Formula & Symmetry & System & Functional & Remark & Result & experimental value \\
\hline
Ni2PtPdCo2Fe2 & Pmmm & 1:1 superlattice & PW91 & - & magnetization M 1.38 μ_B/atom & - \\
wurtzite HgTe & P63mc & - & DFT (PBE) & - & calculated E_gap 0.00 eV & HgTe (F-43m): band gap = 0 eV (a semimetal, at an unstated temperature) \\
WSeTe & - & 2D sheet, double layer, 180° relative rotation, Se facing a hollow of the other layer & PBE+D3(BJ) & - & cell length a 3.390 angstrom; average nearest-neighbor distance 2.603 angstrom; vertical distance between the top and bottom atoms 10.28 angstrom; distance between the centres of the two layers 6.766 angstrom & - \\
intermetallic NiPd & P4/mmm & 3:3 superlattice & MEAM (force field) & - & cell volume per atom 12.9 Å^3/atom & - \\
B27 titanium monosilicide & - & - & WC & doubtful: it includes the strain energy of another functional's geometry & formation energy from the elements -0.82 eV atom⁻¹ & formation enthalpy = -39.2 kcal/mol, or -0.85 eV/atom (orthorhombic) \\
yttrium scandate & P63/mmc & - & mBJ & - & calculated E_gap 4.59 eV & YScO3 (amorphous): band gap = 6.0 eV (film) \\
indium(III) telluride & - & 2D sheet, 2L, θ = 0°, Te aligned over a deeper Te atom & PBE+D3(BJ) & - & cell length a 4.252 angstrom; average nearest-neighbor distance 2.927 angstrom; vertical distance between the top and bottom atoms 16.29 angstrom; distance between the centres of the two layers 9.383 angstrom & - \\
SnPbF2I2 & P4mm & - & SCAN & doubtful & hole effective mass (harmonic mean over directions) 0.929 m_e & - \\
intermetallic FeCoPtNi & P4/mmm & - & DFT (PBE) & - & magnetization M 1.35 μ_B/atom & Fe0.25Co0.25Ni0.25Pt0.25 (alloy, Fm-3m): saturation moment per atom = 1.456 μB (50 K, isothermal magnetization curve) \\
Sc2CdHgIn2C4 & P-4m2 & 1 + 1 superlattice & DFT (PBE) & - & calculated E_gap 0.21 eV & - \\
NbSb2 & C2/m & - & DFT-LDA & - & DOS within ~0.4 eV of E_F 0.253 states/eV per atom & - \\
intermetallic ZrTiTa2W2 & Pmma & 1:1 superlattice & DFT (PBEsol) & - & Zr–neighbour distance averaged over the 6 closest atoms 2.709 angstrom & - \\
molybdenum ditelluride & - & 2D sheet, 2L, parallel orientation, Te eclipsing Te & LDA (VWN) & - & calculated smallest valence-to-conduction band gap at the same k-point 1.105 eV & - \\
SnZrS3Te & P1 & 1:1 superlattice & r2SCAN meta-GGA & doubtful & hole effective mass (harmonic mean over directions) 1.485 m_e & - \\
In2Li4SbAs & Pmma & 2:2 superlattice & DFT (PBEsol) & - & D_calc 5.073 g/cc; average nearest-neighbor distance 2.774 angstrom; cell length a 4.705 angstrom; unit cell dimension b 6.723 angstrom; unit cell dimension c 9.397 angstrom; Sb–neighbour distance averaged over the 8 closest atoms 2.890 angstrom & - \\
platinum nickel silicide (PtNiSi2) & Pmc21 & - & DFT (PBEsol) & - & DOS within ~0.4 eV of E_F 0.262 states/eV per atom & - \\